According to r²SCAN, Li2PaGeSe4 (space group P2/m) has a cell volume per atom of 22.9 Å³ per atom.
At the r2SCAN+U level, Ba2 Nb3 O12 W1 (space group R3̄m) shows a cell volume per atom of 15.7 Å³ per atom.
At the r²SCAN level, Ag1 Rh1 Sc2 (space group Fm3̄m) shows a cell volume per atom of 18.1 Å³ per atom.
According to r2SCAN+U, Ag1 F5 Fe1 (space group C2/c) has a cell volume per atom of 14.2 Å³ per atom.
According to r²SCAN, S3 Y4 (space group C2/m) has a cell volume per atom of 23.3 Å³ per atom.
At the r²SCAN level, B1 Fe2 Si2 Y2 (space group C2/m) shows a cell volume per atom of 16.0 Å³ per atom.
At the r2SCAN+rVV10 level, C₃₂H₄₀Cl₄N₂Pd (space group P1̄) shows a cell volume per atom of 9.5 Å³ per atom.
According to r²SCAN, Ba7 Pt5 (space group C2/m) has a cell volume per atom of 35.5 Å³ per atom.
According to r²SCAN, Mo5 Nb3 (space group Im3̄m) has a cell volume per atom of 16.4 Å³ per atom.
According to r²SCAN, Ga3 Ru1 Ti6 (space group P2₁/m) has a cell volume per atom of 15.6 Å³ per atom.
According to r²SCAN, Ag1 Bi1 Mo4 O14 (space group I4) has a cell volume per atom of 16.5 Å³ per atom.
When C5H3Ag2N3O5 (P21/c) is measured, the volume is 11.20 Å³/atom (150 K, diffraction). At the r2SCAN+rVV10 level, C₅H₃Ag₂N₃O₅ (space group P2₁/c) shows a cell volume per atom of 10.6 Å³ per atom.